Simulation summary

## C26H17I2NO4 in P-1
rVV10 results
cell volume per atom: 11.4 Å³ per atom

## AgGaOS in P21/c
LDA results
electron band mass: 0.28 m_0

## Bi2SbS4 in Imma, -1% uniaxial strain along [100]
r2SCAN results
density of electronic states g(E) within roughly 0.4 eV on either side of the Fermi level: 0.312 states/eV per atom

## Sc2FeRuCo4C2 in I4/mmm
SOGGA results
density of electronic states g(E) within roughly 0.2 eV on either side of the Fermi level: 0.492 states/eV per atom
spin polarization around the Fermi energy: -49.83 %
maximum spin magnetic moment on a single atom: 0.658 μ_B

## Ce2O2S in P-3m1, +3% biaxial strain in the (0001) plane
r2SCAN results
density of electronic states g(E) within roughly 0.2 eV on either side of the Fermi level: 1.042 states/eV per atom
spin polarization around the Fermi energy: 99.34 %
maximum spin magnetic moment on a single atom: 0.905 μ_B

## CaTeO4 in I41/a
SevenNet-l3i5 (machine-learned potential) results
lowest optical phonon frequency at Γ (imaginary shown as negative): 71.80 1/cm

## CuSn2 in Fm-3m, on the lattice of IrSn2
vdW-DF-C09 results
K_0: 82 GPa

## GaIn3N3As in P3m1
GFN1-xTB (tight binding) results
cell volume per atom: 18.0 Å³ per atom

## Mg2SbN3 in C2/c
r2SCAN results
remark: doubtful
ΔE_f: -0.52 eV per atom

## CaPb2S3 in I4/mmm
TASK results
electron band mass: 0.26 m_0

## SrIn2O4 in Ama2
HSEsol results
computed minimum direct band gap: 2.693 eV
experimental value: SrIn2O4 (tunnel structure, Pnma): band gap = 3.6 eV

## C24H14N2O2Te2 in P21/c
revTPSS results
computed bandgap: 1.00 eV

## YGaBr6 in Fm-3m
LDA results
Voigt–Reuss–Hill shear modulus: 17.74 GPa
isotropic Young's modulus in the Voigt–Reuss–Hill (VRH) scheme: 46.10 GPa
C11: 88.27 GPa
C12: 13.35 GPa
C44: 10.19 GPa

## CSe2 in P42/mnm, at 0.5 GPa
HSE06+BSE results
binding energy of the first direct exciton: 1.596 eV
lowest bright exciton energy: 1.559 eV

## ordered Ca2Cu4Si0.5Ge0.5As3 in I-42m
HSE06 results
ΔE_f: -0.55 eV per atom

## chalcopyrite ZnSiAs2 in I-42d, -2.4% biaxial strain in the (110) plane
GLLB-SC results
computed bandgap: 1.53 eV
experimental value: unstrained ZnSiAs2 (chalcopyrite, I-42d): band gap = 1.7 eV (298 K)

## AgBiS2 in R-3m
PBE0 results
computed bandgap: 1.78 eV
experimental value: AgBiS2 (phase not stated): band gap = 0.9 eV (reflectivity)

## EuPd5 in F-43m
PBEsol results
ΔE_f: -0.36 eV per atom

## ZrP in P63/mmc
PET-OMat-S (machine-learned potential) results
cell volume per atom: 19.1 Å³ per atom
experimental value: ZrP (Fm-3m): volume = 18.30 Å³/atom (diffraction)

## Nd2MnIr4As3 in P-4m2
MACE-MPA-0 (machine-learned potential) results
ΔE_f: -0.68 eV per atom

## Ca3AsClBr2 in P4/mmm
HSE06 results
computed minimum direct band gap: 2.589 eV

## Ba3CaLa2N4 in Pm, at 6 GPa
PBEsol results
density of electronic states g(E) within roughly 0.2 eV on either side of the Fermi level: 0.348 states/eV per atom

## GdBi2O4Cl in P4/mmm, -3% biaxial strain in the (001) plane, other dimensions held
MACE-MPA-0 (machine-learned potential) results
remark: without LO-TO splitting
highest phonon wavenumber at q = 0 (without LO–TO splitting): 547 1/cm

## LuSc3Ru6Ni2 in R3m
r2SCAN results
density: 9.075 g/cm³
average distance from each atom to its closest neighbor: 2.692 Å
lattice parameter along the a axis: 5.114 Å
lattice constant c: 25.05 Å
mean distance d_avg of the 16 nearest atoms from the Lu site: 3.042 Å

## SrAl2SnO6 in P-3m1
HSE06+D3 results
K_0: 160 GPa

## ordered W0.625Mo0.375 in P4/mmm
r2SCAN results
lattice parameter along the a axis: 3.161 Å
lattice constant c: 12.66 Å
density: 15.85 g/cm³
average distance from each atom to its closest neighbor: 2.738 Å

## Cs2NiF5 in P4/mmm
PBEsol results
remark: doubtful
harmonic mean of the directional hole effective masses: 0.852 m_0

## TiMnTe4 in C2/m, -0.8% biaxial strain in the (100) plane
r2SCAN+rVV10 results
lattice parameter along the a axis: 14.50 Å
length of lattice vector b: 3.823 Å
lattice constant c: 6.556 Å
density: 6.266 g/cm³
average distance from each atom to its closest neighbor: 2.732 Å
minimum distance from Mn to its nearest neighbors: 2.721 Å

## Tl6WO12 in R-3
r2SCAN results
cell volume per atom: 13.7 Å³ per atom

## Cd2SnS3 in Pmmn, on the lattice of Pb2SnS3
AM05 results
remark: doubtful: the gap is so narrow that the bands may be crossed or inverted
computed bandgap: 0.13 eV

## L12 MnPt3 in Pm-3m
PBEsol results
K_0: 251 GPa

## CsCdInCl6 in P312
PBEsol results
Voigt–Reuss–Hill shear modulus: 6.15 GPa
isotropic Young's modulus in the Voigt–Reuss–Hill (VRH) scheme: 16.43 GPa
C11: 31.28 GPa
C12: 16.35 GPa
C13: 11.51 GPa